crystal & space group & system & method & remark & result & measured \\
\hline
SiGe & Pmma, orthorhombic & - & PBE0@PBE & - & calculated bandgap 1.52 eV & Si0.5Ge0.5 (alloy, amorphous): optical gap = 1.45 eV (film, hydrogenated a-Si,Ge:H, about 50 at.% Ge, glow discharge, Tauc plot) \\
NiFe$_2$ & Fm$\bar{3}$m, cubic & - & DFT-PBE & - & lowest zone-center optical phonon frequency (negative if imaginary) 183.8 cm-1 & - \\
HfZrPdPtSi2 & Pmc21 & -0.8% biaxial strain in the (010) plane & DFT-PBEsol & - & energy difference ΔE with respect to the unstrained lattice 2.316 meV per atom; average in-plane stress (tensile positive) -2.903 GPa & - \\
Sb$_2$Se$_2$Te & R$\bar{3}$m, rhombohedral & +3% biaxial strain in the (0001) plane & PBE+D3(BJ) & without LO-TO splitting & highest phonon wavenumber at q = 0 (without LO–TO splitting) 180 cm-1 & - \\
RuCoSi$_4$ & P4/mmm, tetragonal & at 4 GPa & DFT-PBE & - & electronic density of states near the Fermi level (within about 0.2 eV) 0.413 states/eV per atom & - \\
BaNb$_2$P$_2$O$_{11}$ & R$\bar{3}$m, rhombohedral & - & DFT-PBE & doubtful & harmonic average of the effective mass of holes over crystal directions 1.539 m₀ & - \\
BaTe$_2$ & I4/mcm, tetragonal & - & PET-OMAD-S (machine-learned potential) & without LO-TO splitting & highest phonon wavenumber at q = 0 (without LO–TO splitting) 171 cm-1 & - \\
LiBiCl$_4$ & - & atomically thin sheet & RPBE & - & calculated E$_g$^dir 3.033 eV & - \\
HfSiC$_2$ & R3m, rhombohedral & - & SCAN & doubtful & harmonic average of the effective mass of holes over crystal directions 1.100 m₀ & - \\
SbGa4AlN6 & P3m1 & - & DFT-PBE & - & calculated bandgap 0.00 eV & - \\
stannite Cu$_2$HgSiTe$_4$ & - & - & DFT-r2SCAN & - & stiffness matrix element C33 71.48 GPa; stiffness matrix element C44 33.05 GPa; ν$_H$ 0.305; longitudinal wave speed c$_L$ in a polycrystal 3.653 km s⁻¹; transverse wave speed c$_T$ in a polycrystalline solid 1.935 km s⁻¹; elastic-constant Debye temperature T$_D$ 212.0 K & - \\
MnAg$_2$Sn & Fm$\bar{3}$m, cubic & - & MACE-MPA-0 (machine-learned potential) & without LO-TO splitting & highest phonon wavenumber at q = 0 (without LO–TO splitting) 132 cm-1 & - \\
CdI2-type SnSe$_2$ & - & -0.5% biaxial strain in the (0001) plane & PBE+D3(BJ) & without LO-TO splitting & highest phonon wavenumber at q = 0 (without LO–TO splitting) 243 cm-1 & - \\
cubic SrTiO3 & Pm-3m & - & DFT-PBEsol & doubtful & lowest zone-center optical phonon frequency (negative if imaginary) -49.70 cm-1 & - \\
MnFePtNi & Pmmm & +2.4% uniaxial strain along [100] & DFT-r2SCAN & - & total magnetic moment per atom 2.01 μB/atom & - \\
CdAs$_2$O$_6$ & P$\bar{3}$1m, trigonal & - & HSE06@PBE & - & calculated E$_g$^dir 3.934 eV & - \\
w-BN & P6$_3$mc, hexagonal & +0.8% biaxial strain in the (11-20) plane & DFT-PBEsol & - & out-of-plane strain normal to (11$\bar{2}$0) -0.165 % & - \\
Ni & Fm-3m & started as fcc & MACE-MPA-0 (machine-learned potential) & - & longitudinal wave speed c$_L$ in a polycrystal 6.195 km s⁻¹; transverse wave speed c$_T$ in a polycrystalline solid 3.261 km s⁻¹; elastic-constant Debye temperature T$_D$ 489.3 K & longitudinal speed of sound = 5.814 km/s (293 K, unmagnetized, hard), transverse speed of sound = 2960 m/s (from measured elastic properties), Debye temperature = 450 K (fcc) \\
alpha-MoTe$_2$ & - & -1% biaxial strain in the (0001) plane & GW (G₀W₀@LDA) & - & calculated bandgap 1.04 eV & unstrained MoTe2 (2H, P63/mmc): band gap = 1.0 eV (bulk, indirect) \\
LaRu$_4$P$_{12}$ & Im$\bar{3}$, cubic & -0.8% biaxial strain in the (111) plane & DFT-PBEsol & - & electronic density of states near the Fermi level (within about 0.4 eV) 0.201 states/eV per atom; energy difference ΔE with respect to the unstrained lattice 2.287 meV per atom; average in-plane stress (tensile positive) -2.950 GPa & - \\
cubic BaCl$_2$ & - & +1% uniaxial strain along [001] & PBE+D3(BJ) & - & harmonic average of the effective mass of holes over crystal directions 1.166 m₀; energy difference ΔE with respect to the unstrained lattice 0.420 meV per atom; uniaxial stress σ (positive in tension) 0.413 GPa & - \\
orthorhombic TiNiSi & Pnma & +1% biaxial strain in the (001) plane & DFT (LDA) & - & volume 12.6 A^3/atom & unstrained TiNiSi (Pnma): volume = 13.19 Å³/atom (diffraction) \\
CoPtNi & Imm2, orthorhombic & -1% biaxial strain in the (001) plane & MACE-MPA-0 (machine-learned potential) & - & energy difference ΔE with respect to the unstrained lattice 3.155 meV per atom; average in-plane stress (tensile positive) -3.994 GPa & - \\
KYHf$_2$O$_6$ & Amm2, orthorhombic & at 15 GPa & DFT-PBE & doubtful & conduction-band effective mass 0.74 m₀ & - \\